## RuCoNi intermetallic (P3m1, trigonal), (11-20) surface, 3.9 Å film
PBE results
E_vac − EF: 4.38 eV

## β-Co, (110) surface, 7.4 Å film
CHGNet 0.3.0 (machine-learned potential) results
surface energy σ: 1.70 J/m2
lab value: Co (Fm-3m): mean surface energy = 2.282 J/m² (high temperature, near melting point)

## SnSiGe2 (P-4m2)
MACE-MPA-0 (machine-learned potential) results
volume: 25.0 Å3/atom

## rutile GeO2 (P42/mnm), (100) surface, 11.1 Å film
HSE06@PBE results
conduction band minimum below the vacuum level: 6.07 eV

## TiMo2WFe8 (P3m1)
EAM (force field) results
VRH shear modulus G: 88.27 GPa
Young's modulus (Voigt–Reuss–Hill average): 232.4 GPa
C11: 342.0 GPa
C12: 149.3 GPa
C13: 145.1 GPa
C33: 334.4 GPa

## tin silicide SnSi3 (R-3m, rhombohedral), neutral silicon vacancy (next to 1 Si and 3 Sn), 32-atom cell
r²SCAN results
average DOS within approximately ±0.4 eV of the Fermi level: 0.162 states/eV per atom

## Pd4Se3S5 (R3, rhombohedral)
r²SCAN results
average DOS within approximately ±0.4 eV of the Fermi level: 0.544 states/eV per atom

## Li2NbBiO6 (R-3)
HSE06@PBE results
calculated direct gap Eg,dir: 3.140 eV

## titanium tantalum oxide TiTaO4 (I-4m2, tetragonal)
PBEsol results
average DOS within approximately ±0.2 eV of the Fermi level: 0.690 states/eV per atom
spin polarization P close to the Fermi level: 87.71 %
largest local magnetic moment (spin contribution): 0.639 μ_B

## tungsten vanadium nitride WVN2 (P6_3/mmc, hexagonal), neutral nitrogen vacancy, 32-atom cell
PBE results
mean outward NN displacement Δr around the defect: 0.027 Å
displacement d_max of the most displaced host atom: 0.075 Å

## B2 RuAl (Pm-3m), neutral Al vacancy, 32-atom cell
PBE results
average DOS within approximately ±0.4 eV of the Fermi level: 0.873 states/eV per atom

## Ag2Cu2Al intermetallic (R3m, rhombohedral), (11-20) surface, 4.2 Å film
MACE-MPA-0 (machine-learned potential) results
surface energy σ: 0.97 J/m2

## aluminum gallium phosphide AlGa3P4 (P-43m, cubic)
GFN1-xTB (tight binding) results
polycrystalline longitudinal sound velocity: 5.981 km/s
shear sound speed (polycrystalline): 3.366 km/s
elastic-constant Debye temperature TD: 396.7 K

## InGa3P4 (P3m1)
SevenNet-0 (machine-learned potential) results
volume: 22.2 Å3/atom

## Ga3PAsSb (P3m1), (11-20) surface, 8.0 Å film
LDA results
conduction band minimum below the vacuum level: 4.30 eV

## Ca3S2Se (P-6m2, hexagonal), (11-20) surface, 8.0 Å film
r2SCAN+rVV10 results
calculated direct gap Eg,dir: 2.676 eV

## TiMg (Pm-3m), (110) surface, 11.8 Å film
PW91 results
average DOS within approximately ±0.2 eV of the Fermi level: 1.508 states/eV per atom

## w-BN (P63mc), (11-20) surface, 7.6 Å film
LDA results
remark: doubtful: it includes the strain energy of another functional's geometry
surface energy σ: 2.79 J/m2

## PdNiSn2 intermetallic (Pmn2_1, orthorhombic), (100) surface, 7.7 Å film
PBE results
calculated band gap: 0.00 eV

## zircon LuVO4
PBE results
calculated band gap: 2.90 eV
lab value: band gap = 3.76 eV (optical absorption)

## alpha-GeSe (Pnma), sheet, 1 layer
PBE results
remark: doubtful: it includes the strain energy of another functional's geometry
formation enthalpy: -0.21 eV per atom

## Ni3Fe (Pmmn), (100) surface, 8.1 Å film
EAM (force field) results
surface energy σ: 1.57 J/m2

## ruthenium nickel tin silicide RuNiSnSi (Pmn2_1, orthorhombic)
PBEsol results
remark: doubtful: it includes the strain energy of another functional's geometry
formation enthalpy: -0.37 eV per atom

## yttrium scandium indium nitride YSc2In2N5 (R3m, rhombohedral), neutral yttrium-on-scandium antisite defect (site 2 of 2), 30-atom cell, from the pure elements
PBEsol results
energy of formation: 0.53 eV